{"compound": "Sn2TeS2Se", "space_group": "Cm", "system": "sheet, 2 layers", "method": "PBE+D3(BJ)", "average nearest-neighbor distance [Å]": 2.661, "height difference Δz between the highest and lowest atoms [Å]": 9.534, "mean interlayer d-spacing [Å]": 6.072}
{"compound": "TiSi2-type TiGe2", "system": "(010) surface plane, 10.7 Å thin film", "method": "DFT (PBEsol)", "E_surf [J/m²]": 1.6}
{"compound": "cubic BaCl2", "method": "r2SCAN meta-GGA", "average volume per atom [Å³ per atom]": 33, "measured": "volume 32.95 Å³/atom (diffraction)"}
{"compound": "Li4Ge2Se5S", "space_group": "P1", "method": "DFT (PBEsol)", "CBM effective mass [m_e]": 0.36}
{"compound": "zinc-blende ZnS", "space_group": "F-43m, cubic", "system": "neutral interstitial Cu atom (Cu(i)), 32 atoms per supercell", "method": "DFT (PBE)", "maximum host-atom displacement [Å]": 0.096}
{"compound": "In2BAlSb4", "space_group": "Pm, monoclinic", "method": "DFT (PBEsol)", "average volume per atom [Å³ per atom]": 29}
{"compound": "SnHf2SiO8", "space_group": "Imm2, orthorhombic", "method": "HSE06 hybrid DFT", "computed largest energy gap near the Fermi level [eV]": 4.277, "computed HOMO-LUMO gap [eV]": 4.277}
{"compound": "NbPdSi", "space_group": "Pnma", "method": "r2SCAN meta-GGA", "mean density of states in a window of roughly ±0.4 eV centred on E_F [states/eV per atom]": 0.526}
{"compound": "ScAlGa6O12", "space_group": "P1", "method": "DFT (PBE)", "K_0 [GPa]": 149}
{"compound": "Al3N2As", "space_group": "Imm2, orthorhombic", "system": "neutral As-on-Al antisite (As(Al)) (4-fold site), 30 atoms per supercell", "method": "DFT (PBE)", "maximum host-atom displacement [Å]": 0.310}
{"compound": "In5AlN6", "space_group": "R3, rhombohedral", "system": "neutral vacancy on the In sublattice (V(In)) (site 1 of 3), pure-element reservoirs, 24-atom supercell", "method": "DFT (PBEsol)", "formation energy [eV]": 6.3}
{"compound": "In2BrCl", "space_group": "Pm", "method": "DFT-LDA", "remark": "doubtful: it includes the strain energy of another functional's geometry", "alloy formation enthalpy from the Cmcm parent compounds InBr and InCl [meV/atom]": 8.363}
{"compound": "Ga3Al3As5P", "space_group": "Cm, monoclinic", "method": "SevenNet-l3i5 (machine-learned potential)", "polycrystalline shear modulus in the Voigt-Reuss-Hill approximation [GPa]": 31.62, "Young's modulus (Voigt–Reuss–Hill average) [GPa]": 81.62, "maximum phonon frequency at Γ (simulation cell) [cm-1]": 400.0, "alloy formation enthalpy from the P1 parent compounds GaAlAs2 and GaAlP2 [meV/atom]": 3.422, "Poisson's ratio ν_H in the Hill approximation": 0.291, "hardness (Vickers, empirical estimate) [GPa]": 4.774}
{"compound": "Ge3Si2C", "space_group": "P3m1, trigonal", "system": "(11-20) surface plane, 5.6 Å thin film", "method": "DFT (PBEsol)", "mean density of states in a window of roughly ±0.2 eV centred on E_F [states/eV per atom]": 0.267}
{"compound": "Al4SeS3", "space_group": "P3m1, trigonal", "system": "As on the Se site (As(Se)), substituted fraction x = 1/4", "method": "DFT-LDA", "remark": "doubtful: it includes the strain energy of another functional's geometry", "substitution energy E_sub [eV]": 2.2}
{"compound": "Cu2In2STe3", "space_group": "C2", "method": "r2SCAN meta-GGA", "remark": "doubtful: it includes the strain energy of another functional's geometry", "formation energy per atom [eV atom⁻¹]": -0.4}
{"compound": "PbZnSeTe", "space_group": "R3m, rhombohedral", "system": "nanosheet, layer count 4", "method": "HSE06 hybrid DFT", "remark": "doubtful", "electron affinity (EA) [eV]": 4.3}
{"compound": "MgPd5P", "space_group": "P4/mmm", "system": "Li substituting for Mg, 1 in 4", "method": "PET-OMat-S (machine-learned potential)", "substitution energy E_sub [eV]": 1.0}
{"compound": "TiMoSi2", "space_group": "P21/m, monoclinic", "method": "DFT (PBEsol)", "lattice parameter a [Å]": 4.829, "b-axis length [Å]": 3.979, "c-axis length [Å]": 5.896, "density ρ [g/cm³]": 5.863, "average nearest-neighbor distance [Å]": 2.505, "angle between the a and c axes of the conventional cell [°]": 91.36}
{"compound": "Ga4SbAs3", "space_group": "P-43m, cubic", "method": "PET-OMat-S (machine-learned potential)", "average volume per atom [Å³ per atom]": 25}
{"compound": "cubic inverse perovskite Ca3GeO", "method": "DFT-LDA", "remark": "doubtful", "polycrystalline shear modulus in the Voigt-Reuss-Hill approximation [GPa]": 56.78, "Young's modulus (Voigt–Reuss–Hill average) [GPa]": 134.5, "elastic tensor component C11 [GPa]": 147.8, "elastic tensor component C12 [GPa]": 32.74, "elastic tensor component C44 [GPa]": 56.30, "Poisson's ratio ν_H in the Hill approximation": 0.185}
{"compound": "InTaS2Se2", "space_group": "P21/c", "system": "(001) surface, 6.3 Å film", "method": "rev-vdW-DF2", "electron affinity (EA) [eV]": 5.0}
{"compound": "CsTlClI", "space_group": "P4mm, tetragonal", "system": "(110) surface plane, 10.3 Å thin film", "method": "HSE06@PBE", "computed minimum direct energy gap [eV]": 3.538}
{"compound": "AuBr", "space_group": "Fddd", "system": "S substituting for Br, under +2% of biaxial strain in the (110) plane, 25% S", "method": "DFT (PBE)", "total spin moment per cell [Bohr magnetons]": 0.992, "maximum local spin moment [Bohr magnetons]": 0.365}